Formula & Space group & System & measured & Method & Remark & Static dielectric constant \\
\hline
InAsO$_{4}$ & Cmcm & - & - & DFT-PBEsol & - & 10 \\
Ca$_{6}$S$_{5}$Se & C2/m & - & - & DFT-r2SCAN & - & 11 \\
ullmannite-type IrSbSe & - & - & - & N12 & - & 24 \\
NaLiTa2S4 & P-3m1 & - & - & DFT-PBEsol & - & 13 \\
CdTiTeO$_{6}$ & P312 & - & - & DFT-PBEsol & - & 18 \\
Cs$_{2}$ZnF$_{4}$ & I4/mmm & - & - & DFT-PBEsol & - & 8 \\
Mg2HfO4 & C2/m & - & - & DFT-r2SCAN & - & 13 \\
Cu$_{2}$ZnI$_{4}$ & I$\bar{4}$2m & - & - & r²SCAN+D3(BJ)-ATM & - & 7 \\
KBaSeBr & P4/mmm & - & - & DFT-PBEsol & - & 9 \\
Zn$_{5}$CdTe$_{6}$ & P31m & - & - & DFT-r2SCAN & - & 10 \\
10H-ZnS & - & +0.75% isotropic strain within the (11$\bar{2}$0) plane & unstrained ZnS (sphalerite, F-43m): static permittivity = 8.3 (at 10^12 Hz) & DFT-PBEsol & - & 9 \\
cubic diamond (C) & - & [001]–[110] shear strain: +2.25% & unstrained C (Fd-3m): static permittivity = 5.7 (roughly) & DFT-PBEsol & - & 6 \\
ordered Ba$_{0.25}$Sr$_{0.75}$O$_{2}$ & Imm2 & - & - & DFT-PBEsol & - & 7 \\
CdZn2Te3 & Cc & +0.75% biaxial strain in the (001) plane & - & DFT-r2SCAN & - & 11 \\
K$_{2}$Pb$_{2}$O$_{3}$ & I2$_{1}$3 & - & - & DFT-PBEsol & - & 11 \\
Ca$_{2}$In$_{2}$S$_{5}$ & P$\bar{3}$m1 & - & - & r²SCAN+D3(BJ)-ATM & doubtful & 11 \\